Relaxed structures from a DFT study of K on Sb's site in Sb2Te3 (R-3m)

They can include metastable forms and reference structures, such as a clean host or a free molecule. Learned potentials proposed many of the starting structures, and made any amorphous part.

A periodic cell (KSb19Te30, charge -2), relaxed in r2SCAN+rVV10:
50
Lattice="10.7161 -3.7122 0 -4.2864 2.4748 -10.3073 0 14.8487 0" pbc="T T T"
Te -4.274 2.48 -10.296
Te -2.127 13.649 -10.303
Sb -2.196 8.639 -8.422
Sb 6.427 8.646 -8.397
Sb 2.11 8.696 -8.397
K 2.173 1.254 -8.292
Sb 4.236 4.947 -8.316
Sb 0.06 4.97 -8.276
Sb 4.334 12.405 -8.268
Sb -2.089 16.024 -8.307
Sb 6.455 1.143 -8.22
Sb -0.057 12.414 -8.248
Te -0.079 7.51 -6.676
Te 4.283 7.467 -6.715
Te -2.224 11.086 -6.669
Te 6.406 11.083 -6.658
Te -2.072 3.723 -6.582
Te 6.39 3.724 -6.638
Te 2.123 11.162 -6.628
Te 4.497 -0.112 -6.485
Te 2.122 4.009 -6.513
Te -0.202 14.756 -6.521
Te 6.496 -1.283 -3.682
Te 0.016 2.449 -3.726
Te 4.301 2.443 -3.69
Te 8.586 2.465 -3.715
Te 6.433 6.151 -3.724
Te 2.182 6.27 -3.686
Te 0.001 9.916 -3.677
Te 4.306 9.914 -3.682
Te 8.566 9.854 -3.676
Te 2.161 13.599 -3.713
Sb 8.592 -2.466 -1.964
Sb 2.162 1.233 -1.98
Sb 6.459 1.225 -1.97
Sb -0.005 4.926 -1.989
Sb 4.264 4.957 -1.988
Sb 8.53 4.959 -2.035
Sb 2.118 8.646 -1.965
Sb 6.432 8.693 -1.966
Sb -0.008 12.402 -1.975
Sb 4.305 12.371 -1.989
Te 4.253 0.038 -0.056
Te 8.64 0.029 -0.087
Te 2.127 3.716 -0.06
Te -0.022 7.432 -0.062
Te 6.43 11.077 -0.089
Te 6.421 3.721 -0.03
Te 4.263 7.426 0
Te 8.561 7.421 -0.023

A periodic cell (KSb37Te57, charge -2), relaxed in r2SCAN+rVV10:
95
Lattice="-4.2864 9.8991 -10.3073 -15.0026 3.7122 0 -4.2864 12.3739 10.3073" pbc="T T T"
Sb -17.149 12.372 -8.346
Sb -12.846 12.37 -8.346
Sb -8.568 12.388 -8.343
Te -4.283 7.423 -6.634
Te -6.431 11.136 -6.64
Te -14.997 11.15 -6.635
Te -10.706 11.154 -6.635
Te -17.152 14.839 -6.638
Te -12.888 14.807 -6.631
Te -8.572 14.861 -6.589
Te -10.694 6.198 -3.689
Te -6.412 6.191 -3.685
Te -17.127 9.923 -3.667
Te -12.845 9.911 -3.671
Te -8.555 9.906 -3.686
Te -4.268 9.904 -3.654
Te -15.003 13.618 -3.659
Te -10.739 13.624 -3.699
Te -6.398 13.604 -3.68
Te -17.125 17.307 -3.651
Te -8.547 17.311 -3.7
Te -12.883 17.299 -3.644
Sb -12.848 4.953 -1.999
Sb -8.541 4.959 -1.987
Sb -4.271 4.994 -1.967
Sb -14.996 8.68 -1.951
Sb -10.683 8.683 -1.985
Sb -12.825 12.384 -1.973
Sb -8.525 12.369 -1.976
Sb -10.728 16.054 -1.972
Sb -6.421 16.069 -1.981
Sb -17.116 19.784 -1.951
Sb -12.867 19.761 -1.991
Sb -8.585 19.789 -2.022
Sb -6.391 8.68 -1.931
Sb -17.13 12.401 -1.926
Sb -19.253 16.067 -1.925
Sb -14.997 16.071 -1.932
Te -4.289 7.356 -0.066
Te -6.48 11.163 -0.065
Te -10.71 3.704 -0.018
Te -6.423 3.702 -0.024
Te -2.135 3.713 -0.01
Te -12.846 7.424 -0.004
Te -8.565 7.415 0.006
Te -10.703 11.138 -0.013
Te -15.002 11.168 0.037
Te -12.826 14.841 0.017
Te -17.096 14.876 -0.028
Te -8.547 14.856 -0.019
Te -19.271 18.555 0.028
Te -14.962 18.558 0.029
Te -10.709 18.561 -0.007
Te -21.416 22.272 -0.01
Te -17.126 22.269 -0.005
Te -12.832 22.29 -0.011
Sb -12.831 9.893 1.946
Sb -15.004 6.169 1.953
Sb -10.713 6.17 1.959
Sb -10.671 13.6 1.969
Sb -12.878 17.297 1.972
Sb -8.581 17.316 1.959
Sb -14.981 21.035 1.968
Sb -10.714 21.019 1.962
Sb -19.28 21.061 1.954
Sb -6.452 6.223 2.071
Sb -8.534 9.84 2.064
Sb -17.092 9.941 2.077
K -4.278 9.893 2.055
Sb -15.006 13.55 2.086
Sb -6.365 13.622 2.075
Sb -17.192 17.33 2.072
Te -14.967 8.613 3.668
Te -10.751 8.646 3.67
Te -8.539 12.343 3.718
Te -12.777 12.37 3.678
Te -14.996 16.084 3.731
Te -10.693 16.072 3.678
Te -6.445 16.13 3.672
Te -12.843 19.796 3.678
Te -17.104 19.856 3.675
Te -6.643 8.522 3.818
Te -19.274 16.347 3.838
Te -16.907 12.248 3.851
Te -10.704 11.11 6.627
Te -6.408 11.126 6.603
Te -17.124 14.844 6.598
Te -12.832 14.846 6.614
Te -8.554 14.826 6.599
Te -14.92 11.089 6.655
Te -19.27 18.643 6.654
Sb -14.976 13.595 8.314
Sb -10.672 13.639 8.313
Sb -6.435 13.638 8.323
Te -19.275 16.072 10.284

A periodic cell (KSb19Te30, charge -2), relaxed in HSE06:
50
Lattice="10.7161 -3.7122 0 -4.2864 2.4748 -10.3073 0 14.8487 0" pbc="T T T"
Te -4.275 2.483 -10.3
Te -2.126 13.65 -10.304
Sb -2.193 8.637 -8.433
Sb 6.423 8.638 -8.406
Sb 2.108 8.697 -8.411
K 2.177 1.249 -8.283
Sb 0.052 4.981 -8.285
Sb 4.234 4.958 -8.315
Sb -0.065 12.4 -8.255
Sb 4.353 12.397 -8.278
Sb -2.094 16.01 -8.322
Sb 6.472 1.134 -8.223
Te 6.386 3.72 -6.668
Te -0.076 7.506 -6.713
Te 4.282 7.461 -6.746
Te -2.224 11.086 -6.702
Te 6.413 11.078 -6.694
Te 2.126 11.162 -6.662
Te -2.067 3.72 -6.605
Te 4.554 -0.15 -6.5
Te 2.118 4.066 -6.534
Te -0.249 14.718 -6.543
Te -0.002 2.457 -3.698
Te 8.575 2.464 -3.682
Te 6.433 6.141 -3.697
Te 2.19 6.272 -3.659
Te 2.159 13.598 -3.674
Te 6.5 -1.272 -3.641
Te 4.298 2.444 -3.65
Te 0.004 9.917 -3.646
Te 4.311 9.927 -3.647
Te 8.564 9.867 -3.634
Sb 2.16 1.241 -1.98
Sb 6.461 1.228 -1.956
Sb -0.009 4.924 -1.983
Sb 4.262 4.962 -1.976
Sb 8.524 4.962 -2.031
Sb 2.111 8.636 -1.966
Sb 6.431 8.699 -1.966
Sb -0.009 12.407 -1.966
Sb 4.313 12.376 -1.974
Sb 8.592 -2.456 -1.944
Te 8.655 0.049 -0.104
Te 4.231 0.053 -0.064
Te 2.121 3.724 -0.07
Te -0.013 7.429 -0.066
Te 6.431 11.056 -0.103
Te 6.423 3.725 -0.032
Te 4.266 7.415 -0.008
Te 8.558 7.417 -0.026

A periodic cell (KSb19Te30, charge -1, net moment 1 μB), relaxed in HSE06:
50
Lattice="10.7161 -3.7122 0 -4.2864 2.4748 -10.3073 0 14.8487 0" pbc="T T T"
Sb -2.205 8.644 -8.428
Sb 6.407 8.638 -8.404
Sb 2.105 8.694 -8.416
K 2.165 1.259 -8.294
Sb 0.031 4.994 -8.28
Sb 4.218 4.96 -8.301
Sb -0.067 12.396 -8.26
Sb 4.339 12.388 -8.285
Sb -2.105 16.021 -8.302
Sb 6.453 1.145 -8.205
Te 6.387 3.73 -6.652
Te -0.08 7.522 -6.707
Te 4.273 7.468 -6.726
Te -2.229 11.099 -6.693
Te 6.403 11.073 -6.685
Te 2.121 11.173 -6.665
Te -2.079 3.726 -6.592
Te 4.538 -0.154 -6.516
Te 2.102 4.085 -6.534
Te -0.244 14.71 -6.545
Te 6.491 -1.27 -3.665
Te -0.01 2.461 -3.719
Te 4.292 2.457 -3.672
Te 8.572 2.457 -3.705
Te 6.427 6.13 -3.738
Te 2.185 6.288 -3.683
Te 0.008 9.922 -3.661
Te 4.294 9.936 -3.678
Te 8.578 9.87 -3.668
Te 2.157 13.603 -3.683
Sb 8.527 4.969 -2.061
Sb 8.596 -2.456 -1.971
Sb 2.165 1.245 -1.994
Sb 6.459 1.227 -1.975
Sb -0.007 4.933 -2.009
Sb 4.256 4.958 -1.994
Sb 2.11 8.652 -1.979
Sb 6.432 8.701 -2.015
Sb 0 12.418 -1.97
Sb 4.323 12.389 -1.988
Te 4.224 0.059 -0.07
Te 8.659 0.052 -0.113
Te 2.125 3.74 -0.08
Te -0.015 7.44 -0.083
Te 6.438 11.041 -0.12
Te 0.013 0.023 -0.003
Te 6.413 3.723 -0.039
Te 4.27 7.424 -0.021
Te 8.552 7.42 -0.048
Te 2.152 11.187 -0.002

A periodic cell (KSb19Te30, charge -2), relaxed in DD-RSH-CAM:
50
Lattice="10.7161 -3.7122 0 -4.2864 2.4748 -10.3073 0 14.8487 0" pbc="T T T"
Te -4.275 2.484 -10.297
Te -2.126 13.647 -10.304
Sb -2.194 8.639 -8.423
Sb 6.423 8.641 -8.395
Sb 2.108 8.696 -8.399
K 2.176 1.252 -8.283
Sb 4.235 4.95 -8.311
Sb 0.053 4.974 -8.276
Sb 4.343 12.4 -8.268
Sb -2.091 16.021 -8.311
Sb 6.464 1.141 -8.215
Sb -0.059 12.405 -8.247
Te -0.078 7.505 -6.688
Te 4.274 7.457 -6.722
Te -2.224 11.087 -6.676
Te 6.413 11.083 -6.668
Te -2.072 3.718 -6.575
Te 6.387 3.724 -6.639
Te 2.124 11.161 -6.633
Te 4.53 -0.134 -6.474
Te 2.117 4.047 -6.507
Te -0.231 14.735 -6.518
Te 6.502 -1.274 -3.677
Te 4.304 2.442 -3.674
Te 0.004 2.453 -3.725
Te 8.581 2.462 -3.709
Te 6.432 6.144 -3.722
Te 2.184 6.268 -3.686
Te 0.007 9.92 -3.67
Te 4.31 9.923 -3.673
Te 8.566 9.864 -3.667
Te 2.163 13.598 -3.705
Sb 8.591 -2.462 -1.958
Sb 2.156 1.239 -1.989
Sb 6.462 1.224 -1.965
Sb -0.003 4.927 -1.994
Sb 4.26 4.96 -1.985
Sb 8.529 4.96 -2.037
Sb 2.115 8.639 -1.972
Sb 6.433 8.691 -1.975
Sb -0.008 12.408 -1.975
Sb 4.313 12.377 -1.986
Te 4.234 0.049 -0.066
Te 8.653 0.043 -0.101
Te 2.122 3.719 -0.064
Te -0.019 7.428 -0.062
Te 6.432 11.058 -0.103
Te 6.422 3.723 -0.031
Te 4.266 7.423 -0.003
Te 8.558 7.421 -0.023

A periodic cell (KSb19Te30, charge -1, net moment 1 μB), relaxed in DD-RSH-CAM:
50
Lattice="10.7161 -3.7122 0 -4.2864 2.4748 -10.3073 0 14.8487 0" pbc="T T T"
Sb -2.207 8.646 -8.421
Sb 6.407 8.638 -8.397
Sb 2.104 8.695 -8.407
K 2.165 1.261 -8.289
Sb 0.03 4.992 -8.274
Sb 4.219 4.956 -8.297
Sb -0.065 12.398 -8.254
Sb 4.334 12.39 -8.278
Sb -2.104 16.027 -8.296
Sb 6.448 1.149 -8.198
Te -0.082 7.524 -6.679
Te 4.266 7.468 -6.699
Te -2.232 11.098 -6.661
Te 6.402 11.073 -6.655
Te -2.081 3.723 -6.557
Te 6.387 3.732 -6.619
Te 2.12 11.172 -6.631
Te 4.517 -0.141 -6.486
Te 2.099 4.066 -6.504
Te -0.228 14.725 -6.518
Te 6.427 6.131 -3.768
Te 6.494 -1.27 -3.702
Te -0.004 2.459 -3.749
Te 4.297 2.454 -3.7
Te 8.576 2.454 -3.736
Te 2.181 6.284 -3.712
Te 0.01 9.925 -3.69
Te 4.295 9.935 -3.707
Te 8.58 9.869 -3.704
Te 2.16 13.603 -3.717
Sb 8.53 4.966 -2.066
Sb 8.596 -2.459 -1.981
Sb 2.163 1.243 -2.002
Sb 6.459 1.224 -1.981
Sb -0.004 4.935 -2.016
Sb 4.256 4.957 -2.001
Sb 2.112 8.655 -1.984
Sb 6.433 8.695 -2.024
Sb 0.001 12.418 -1.977
Sb 4.323 12.39 -1.997
Te 8.656 0.048 -0.11
Te 4.228 0.056 -0.072
Te 2.124 3.736 -0.075
Te -0.018 7.439 -0.08
Te 6.44 11.045 -0.123
Te 0.014 0.025 -0.001
Te 6.413 3.722 -0.039
Te 4.271 7.43 -0.018
Te 8.552 7.422 -0.045
Te 2.153 11.185 -0.001
